Calculated properties

Compound, Symmetry, Case, Functional, Remark, Volume [Å3/atom], measured
NiCoSi2, "P2_1/m, monoclinic", "(1,1) superlattice", GFN1-xTB (tight binding), -, 13.0, -
Ir3Mn, "P6_3/mmc, hexagonal", -, DFT (PBEsol), not the ground state, 13.4, -
D019 Ir3W, "P6_3/mmc, hexagonal", -, DFT (PBEsol), -, 14.3, volume = 14.35 Å³/atom (diffraction)
Sn4Ca2Se3S3, "P2/m, monoclinic", "(1,1) superlattice", DFT (LDA), -, 24.4, -
LuYSrH8, "Pmmm, orthorhombic", "(1,1) superlattice", DFT (r2SCAN), -, 14.2, -
CuHf, "P4/nmm, tetragonal", -, PET-OMAD-S (machine-learned potential), -, 16.4, -
InScTe2, "P-6m2, hexagonal", "(4,4) superlattice", DFT (r2SCAN), -, 30.0, -
CsCl-type RuSi, Pm-3m, -, PET-MAD-S 1.6 (machine-learned potential), -, 12.4, -
Co4NbMn, "F-43m, cubic", "(1,1) superlattice", MACE-MPA-0 (machine-learned potential), -, 12.4, -
AlTiZrHfN, "Pmma, orthorhombic", "(2,2) superlattice", hybrid DFT (HSE06), -, 15.9, -
PtCoMo2, "I4/mmm, tetragonal", -, BEEF-vdW, -, 14.3, -
Co2Nb2SiGe, "P2_1/m, monoclinic", "(2,2) superlattice", DFT (PBEsol), -, 13.4, -
HgZnCd2S4, "Pm, monoclinic", "(1,1) superlattice", PET-OMat-S (machine-learned potential), -, 24.8, -
AuZnNi8Sc2, "P-4m2, tetragonal", "(1,1) superlattice", DFT (PBEsol), -, 12.5, -
VSe2, R3m, -, r2SCAN+D3(BJ), -, 20.3, -
AuHfGeSi, "P4/nmm, tetragonal", -, revTPSS, -, 17.0, -